Calculated properties

When Al1 Nb1 O4 (P-4m2) (cell parameters taken from ScNbO4) is calculated with LDA, the theoretical band gap Eg is 1.73 eV.
We ran PBE0 on Ca1 H2 O2 (P-3m1) and found that its theoretical smallest direct gap is 6.757 eV.
We ran PW91 on SnSi2 (I4/mmm) and found that its E_form is 0.42 eV atom⁻¹.
We ran LDA on hexagonal diamond Sn and found that its bulk elastic modulus is 46 GPa. Experiment gives Sn (I41/amd) a bulk modulus of 52.9 GPa.
We ran PBE on Co1 F4 Li1 (P2_1/c) (AFM, alternating (001) planes) and found that its maximum atom-resolved spin moment is 3.016 μ_B and its energy difference ΔE relative to the calculation started from ferromagnetic (FM) order is -98.32 meV per Co atom. Experiment gives Co1 F4 Li1 (P21/c) an ordered moment of 3.62 μB (for Co, at 2 K, by neutron diffraction, on a powder).
When BaSi2 (P6/mmm) is calculated with PBEsol, the atomic volume is 24.2 Å³/atom. In the lab, it shows a volume of 26.87 Å³/atom (diffraction).
When In1 Sc2 (P6_3/mmc) (+0.5% equibiaxial strain in (11-20)) is calculated with PBE, the atomic volume is 23.4 Å³/atom.
We ran PET-MAD-S 1.6 (machine-learned potential) on WHfSe4 (P3m1) (remark: doubtful: it includes the strain energy of another functional's geometry) and found that its E_form is -0.88 eV atom⁻¹.
When 2H-SnS2 (P-3m1) (+2% uniaxial strain along [1-100], other dimensions held) is calculated with PBEsol+D3, the strain energy per atom is 3.565 meV per atom and the σ (uniaxial, tension positive) is 2.584 GPa.
When Mg1 O3 Sn1 (R3m) (-2% equibiaxial strain in (0001)) is calculated with optB88-vdW, the strain energy per atom is 12.22 meV per atom and the mean in-plane stress (negative in compression) is -7.273 GPa.
When ordered Ga1.5Al0.5O3 (Cm) (+1.5% equibiaxial strain in (001)) is calculated with mBJ, the theoretical band gap Eg is 4.68 eV. In experiments on Ga1.5Al0.5O3 (alloy, monoclinic beta, C2/m), the band gap is 5.15 eV (film, XPS energy loss onset).
When NbZrN2 (P-6m2) is calculated with r²SCAN+SOC (remark: doubtful), the average electron speed at the Fermi level is 4.225 10⁵ m/s.
When In1 O3 Sc1 (C2/m) (+1% equibiaxial strain in (010)) is calculated with PBE (remark: doubtful), the mh* (harmonic average over directions) is 2.857 m0.
We ran PET-OMat-S (machine-learned potential) on C5 Si4 Ti1 (I-4m2) and found that its C44 is 66.26 GPa.
We ran PBE on Fe1 H6 Mg1 Sr1 (F-43m) and found that its E_form is -0.33 eV atom⁻¹.
When Co3 Ge1 Pt1 Si3 (R3) (+2.4% equibiaxial strain in (0001), other strain components zero) is calculated with PBE (remark: doubtful), the strain energy per atom is 16.03 meV per atom.
When Mg3 N8 W2 Zn3 (Pm) is calculated with PBEsol, the transverse sound velocity vt of the polycrystalline aggregate is 3.059 km s⁻¹ and the θD^el is 439.8 K.
When LuLaSn6 (P4/mmm) is calculated with SevenNet-0 (machine-learned potential), the modulus of rigidity (Hill average) is 6.57 GPa, the Hill Young's modulus EH is 18.97 GPa, the C11 is 58.17 GPa, the C12 is 56.56 GPa, the C13 is 51.57 GPa and the C33 is 65.23 GPa.
We ran PBE on Ba1 O9 Pb2 Sn3 (P4/mmm) (uniaxial ε_[110] = +4.5%, ε⊥ = 0) and found that its theoretical smallest direct gap is 0.863 eV.
We ran PBE+D3(BJ) on monoclinic InSe (+1.5% equibiaxial strain in (010)) and found that its a-axis length is 12.07 Å, its length of lattice vector b is 4.101 Å, its lattice parameter c is 4.570 Å, its ρ_calc is 6.086 g/cm3, its mean nearest-neighbour (NN) spacing is 2.711 Å and its minimum distance from In to its nearest neighbors is 2.711 Å. In experiments on unstrained InSe (phase not stated), the density is 5.55 g/cm³.
We ran PBE on Al2 La1 O6 Sc1 (R32) and found that its mh* (harmonic average over directions) is 1.022 m0.
When Mo3 N6 Nb2 Ti1 (P3m1) is calculated with PET-OMAD-S (machine-learned potential), the lowest q = 0 optical phonon frequency ν_opt (minus sign if imaginary) is 90.53 cm-1.
When Fe1 Pd1 (R-3m) is calculated with PBEsol (remark: not the ground state), the ρ_calc is 10.35 g/cm3, the mean nearest-neighbour (NN) spacing is 2.552 Å, the a-axis length is 2.652 Å, the lattice parameter c is 25.64 Å and the mean distance d_avg of the 12 nearest atoms from the Pd site is 2.679 Å.
We ran PET-MAD-S 1.6 (machine-learned potential) on Mo1 N1 Ta1 (P4/nmm) (uniaxial [100] strain of +1.6%) and found that its atomic volume is 12.5 Å³/atom. As measured, unstrained Mo1 N1 Ta1 (P4/nmm) has a volume of 12.34 Å³/atom (diffraction).